{"formula": "CuPt-ordered GaAlAs2", "sg": "R3m", "case": "-0.75% uniaxial strain along [0001]", "xc": "DFT (LDA)", "frequency of the lowest Γ-point optical mode (negative values denote imaginary frequencies) [cm-1]": 62.81}
{"formula": "PtPd3", "sg": "P-6m2", "case": "at 2 GPa", "xc": "DFT (LDA)", "length of lattice vector a [Å]": 2.703, "c-axis lattice parameter [Å]": 17.94, "ρ_calc [g/cm^3]": 15.04, "average distance from each atom to its closest neighbor [Å]": 2.703, "average distance from the Pt site to its 12 nearest neighbors [Å]": 2.725}
{"formula": "ordered In0.5Ga0.5P0.25As0.5Sb0.25", "sg": "Pmm2", "case": "+0.8% uniaxial strain along [001]", "xc": "PBEsol+D3(BJ)", "strain-induced change in total energy [meV/atom]": 0.234, "uniaxial stress (+ tensile, − compressive) [GPa]": 0.449}
{"formula": "magnesium carbodiimide (MgCN2)", "sg": "R-3m", "xc": "AM05", "V/N [A^3/atom]": 10.9}
{"formula": "manganese sulphate (MnSO4)", "sg": "Cmcm", "xc": "LDA+U", "magnetic moment [μ_B/atom]": 0.83}
{"formula": "calcium tin oxide (CaSnO3)", "sg": "R3m", "xc": "CHGNet 0.3.0 (machine-learned potential)", "V/N [A^3/atom]": 13.7, "measured": "CaSnO3 (Pm-3m): volume = 10.97 Å³/atom (diffraction)"}
{"formula": "CSi2", "sg": "C2/m", "case": "-0.8% biaxial strain in the (100) plane", "xc": "DFT-PBE", "maximum distance from Si to its first-shell neighbors [Å]": 1.943, "strain component in the direction normal to (100) [%]": 0.501}
{"formula": "BiInS2Te", "sg": "Imm2", "xc": "DFT (LDA)", "effective mass of electrons [m₀]": 0.87}